Calculations on TiNiSi4 (R-3m) with DFT (PBEsol) yield a volume of 14 Å³/atom.
Calculations on hexagonal BaTiS3 (P63/mmc) with MACE-MPA-0 (machine-learned potential) yield a volume of 24 Å³/atom. Experimentally, it has a volume of 22.92 Å³/atom (diffraction).
Calculations on ZnTe (F-43m) with DFT (PBE) yield a volume of 30 Å³/atom. In experiments on ZnTe (F-43m), the volume is 28.22 Å³/atom (diffraction).
Calculations on CdZnSSe (No. 156) with PET-OMat-S (machine-learned potential) yield a volume of 25 Å³/atom.
With PBE+D3(BJ), we obtain for WTe2 (No. 31) a volume of 25 Å³/atom.
With DFT (PBEsol), we obtain for fct CoPt a volume of 13 Å³/atom. In the lab, it shows a volume of 13.34 Å³/atom (diffraction).
With PET-OMAD-S (machine-learned potential), we obtain for ε-TaN (No. 189) a volume of 11 Å³/atom. In the lab, it shows a volume of 11.34 Å³/atom (diffraction).
Calculations on Al4B4P5N3 (No. 44) with PBE+D3(BJ) yield a volume of 14 Å³/atom.
Calculations on ZrTiCoSi2 (No. 119) with PET-OMat-S (machine-learned potential) yield a volume of 15 Å³/atom.
With r2SCAN meta-GGA, we obtain for CsRbPdBrCl5 (No. 44) a volume of 30 Å³/atom.
With r2SCAN meta-GGA, we obtain for ZrTi3N4 (No. 12) a volume of 10 Å³/atom.
Calculations on SnGe2Si2 (No. 8) with r2SCAN meta-GGA yield a volume of 24 Å³/atom.